DFT results

AuHgS (space group Cmcm)
functional: DFT-PBEsol
density ρ: 9.772 g cm⁻³
nearest-neighbor distance averaged over all atoms: 2.415 Å
lattice constant a: 4.172 Å
unit-cell parameter b: 10.60 Å
lattice constant c: 6.602 Å
average Hg-site bond length (3 nearest neighbors): 2.776 Å

S<sub>7</sub>Sb<sub>2</sub> (space group P-1), -3% biaxial (001) strain at constant perpendicular cell length
functional: PBE0
calculated minimum direct band gap: 2.665 eV

Cu<sub>2</sub>GeSb<sub>2</sub>SiTi<sub>2</sub> (space group P-4m2)
functional: PET-OMat-S (machine-learned potential)
bulk modulus B<sub>0</sub>: 96 GPa

ordered HfS<sub>1.25</sub>Te<sub>0.75</sub> (space group P3m1)
functional: MN12-SX
calculated electronic band gap: 0.00 eV

divanadium nitride (space group I4<sub>1</sub>/amd)
functional: DFT-HSE06
calculated electronic band gap: 0.00 eV

MoPt5Cu4 (space group P4/mmm), +1% biaxial strain in the (001) plane
functional: DFT-r2SCAN
atomic volume: 13.9 Å³/atom

C<sub>2</sub>H<sub>8</sub>CdI<sub>2</sub>N<sub>4</sub>S<sub>2</sub> (space group P2<sub>1</sub>/c)
functional: SG4
m<sub>e</sub>*: 0.90 m_0

plutonium sesquioxide (space group P-3m1), +2.4% [11-20] uniaxial strain
functional: DFT-PBEsol
magnetic moment: 2.00 μB/atom

WY<sub>2</sub> (space group I4/mmm)
functional: TM
atomic volume: 25.7 Å³/atom

tetragonal lanthanum vanadate, -2% [100] uniaxial strain
functional: DFT-r2SCAN
lattice constant c: 6.584 Å
density ρ: 4.684 g cm⁻³
nearest-neighbor distance averaged over all atoms: 1.830 Å
minimum first-shell coordination distance d<sub>min</sub> of O: 1.712 Å
longest O bond length in the first coordination shell: 1.715 Å
mean transverse normal strain: 0.359 %
experiment: unstrained LaVO4 (I41/amd): a = 7.458, c = 6.542 Å (X-ray diffraction)

Pt2Mo-type Ni<sub>2</sub>V
functional: HISS
atomic volume: 10.9 Å³/atom
experiment: volume 11.57 Å³/atom (diffraction)

C<sub>2</sub>Cl<sub>4</sub>N<sub>3</sub>P (space group Cmcm), under 1 GPa pressure
functional: HSE06+D3
longest N bond length in the first coordination shell: 1.331 Å
ΔV/V: -8.582 %

HgSe<sub>4</sub>Sn<sub>2</sub>Zn (space group P2/m)
functional: PET-OMat-S (machine-learned potential)
ΔE<sub>f</sub>: -0.32 eV atom⁻¹

Al<sub>3</sub>B<sub>2</sub>Sb<sub>5</sub> (space group I-4m2)
functional: PET-OMat-S (machine-learned potential)
atomic volume: 25.1 Å³/atom

Mo<sub>5</sub>Ta<sub>2</sub> (space group C2/m)
functional: DFT-HSE06
ΔE<sub>f</sub>: -0.16 eV atom⁻¹

Zr3SiO (space group Cmcm)
functional: DFT-PBEsol
ΔE<sub>f</sub>: -1.63 eV atom⁻¹

C4H12Br4FeN (space group F-43m)
functional: r²SCAN+D3(BJ)
harmonic mean of the directional hole effective masses: 1.181 m_0
largest single-site spin moment (m<sub>max</sub>): 3.860 μ_B

AsBiS<sub>3</sub>Se<sub>2</sub>Sn<sub>2</sub> (space group Cm)
functional: DFT-r2SCAN
remark: doubtful
k at 589 nm: 2.237

NSc<sub>2</sub>YZn (space group P4/mmm)
functional: DFT-HSE06
bulk modulus B<sub>0</sub>: 103 GPa

O<sub>3</sub>RbRu (space group P2<sub>1</sub>/c), cell parameters taken from KRuO<sub>3</sub>
functional: DFT-PBEsol
remark: doubtful
magnetic moment: 0.20 μB/atom

FeNaO<sub>6</sub>Sb<sub>2</sub> (space group R3)
functional: PET-OMat-S (machine-learned potential)
remark: not the ground state; without LO-TO splitting
ω<sub>max</sub>(Γ): 665 cm⁻¹

Ag<sub>5</sub>SbSn (space group P4/mmm)
functional: SevenNet-0 (machine-learned potential)
remark: doubtful: it relaxed to a cell whose proportions differ from the given one's by over 8%; without LO-TO splitting
ω<sub>max</sub>(Γ): 126 cm⁻¹

AlAu<sub>5</sub> (space group P4/mmm)
functional: DFT-HSE06
remark: doubtful: it relaxed to a cell whose proportions differ from the given one's by over 8%
atomic volume: 17.1 Å³/atom

C<sub>2</sub>Ni<sub>2</sub>Y (space group Fddd)
functional: DFT-PBEsol
remark: without LO-TO splitting
ω<sub>max</sub>(Γ): 768 cm⁻¹

BaKP (space group F-43m)
functional: CAM-B3LYP
wavenumber of the lowest-lying optical phonon at the Brillouin zone centre (negative if imaginary): 118.0 cm⁻¹

As<sub>2</sub>O<sub>6</sub>Pb (space group P-31m), cell parameters taken from PbV<sub>2</sub>O<sub>6</sub>
functional: r²SCAN0
calculated electronic band gap: 4.36 eV

RuTa<sub>4</sub> (space group I4/m)
functional: DFT-HSE06
ΔE<sub>f</sub>: -0.32 eV atom⁻¹

ordered Ba<sub>0.25</sub>Ca<sub>0.75</sub>Te (space group Cmmm)
functional: MACE-MPA-0 (machine-learned potential)
atomic volume: 35.8 Å³/atom

Pd2SSe (space group P-4m2)
functional: DFT-r2SCAN
calculated electronic band gap: 0.00 eV

Au<sub>2</sub>MgY (space group P4/mmm)
functional: DFT-PBEsol
DOS within ~0.2 eV of E<sub>F</sub>: 0.479 states/eV per atom
⟨v<sub>F</sub>⟩: 7.013 10⁵ m/s
shear modulus (VRH average): 32.50 GPa
VRH-averaged elastic modulus E: 86.90 GPa
relative energy vs. the P63/mmc polymorph: 54.89 meV per atom
ν<sub>VRH</sub>: 0.337

CaLa2HfO6 (space group R-3)
functional: MACE-MPA-0 (machine-learned potential)
remark: without LO-TO splitting
ω<sub>max</sub>(Γ): 647 cm⁻¹

Mg<sub>4</sub>Nb<sub>2</sub>O<sub>9</sub> (space group P321), P321-ordered, unlike-pair fraction 50%
functional: DFT-PBEsol
ΔE<sub>f</sub>: -2.69 eV atom⁻¹
experiment: Mg4Nb2O9 (P-3c1): formation enthalpy -4424 kJ/mol (powder, DSC heat of reaction of MgO with Nb2O5)